Hg2Be4S3Se3 [P3m1] | SevenNet-0 (machine-learned potential) | bulk modulus 60 GPa
MgIn2SnAs4 [I-42m], at p = 2 GPa | MACE-MPA-0+D3(BJ) (machine-learned potential) (remark: without LO-TO splitting) | highest zone-center phonon 325 cm⁻¹
Mg2In2S3Te2 [P-3m1] | MACE-MPA-0+D3(BJ) (machine-learned potential) | bulk modulus 34 GPa
TiWCu2Ge4 [P4mm] | PET-OMat-S (machine-learned potential) (remark: without LO-TO splitting) | highest zone-center phonon 258 cm⁻¹
Zr2CoNi [P21/m], at p = 8 GPa | EAM (force field) (remark: doubtful: it relaxed to a cell whose proportions differ from the given one's by over 8%) | lowest optical phonon at the zone centre (negative if imaginary) 50.55 cm⁻¹
BaTl2Te4 [P4/nbm] | PBEsol+D3(BJ) (remark: doubtful: it includes the strain energy of another functional's geometry) | formation energy -0.46 eV per atom
NbPt3 [Pm-3m], -0.5% biaxial strain parallel to (001) | BEEF-vdW | volume 16.1 Å³ per atom; vs lab value: unstrained NbPt3 (P21/m): volume 15.35 Å³/atom (diffraction)
Ga2Al3As5 [C2] | GFN1-xTB (tight binding) | volume 22.6 Å³ per atom
LiScTe2 [P-3m1] | HSE | computed band gap 1.25 eV
RbNbO3 [R3m] | mTASK | computed band gap 3.70 eV
LaAlIn2O6 [R-3] | G0W0+BSE | refractive index at 589 nm with excitons 2.004
Ge5Si3 [P-4m2] | GGA-PBEsol | formation energy 0.01 eV per atom
TaVSn2 [I4mm] | GGA-PBEsol | density of states within about 0.2 eV of the Fermi level 0.848 states/eV per atom | mean Fermi velocity 3.145 10⁵ m/s | shear modulus (Hill average) 47.60 GPa | Young's modulus (Hill average) 125.0 GPa | elastic constant C11 158.9 GPa | elastic constant C12 90.11 GPa
AuNiSn [P4/nmm] | r²SCAN | computed band gap 0.00 eV
NiAs-type NbS, -2% strain applied along the [1-100] axis | LDA | density of states within about 0.2 eV of the Fermi level 0.617 states/eV per atom | mean Fermi velocity 5.387 10⁵ m/s | energy relative to the unstrained cell 3.638 meV/atom | uniaxial stress, positive in tension -4.098 GPa
Pd2Ni [I4/mmm], +1% uniaxial strain along [001] | vdW-DF-C09 | density of states within about 0.2 eV of the Fermi level 1.565 states/eV per atom | mean Fermi velocity 2.734 10⁵ m/s | spin polarisation near the Fermi level -72.32 % | largest spin moment on one atom 0.866 μB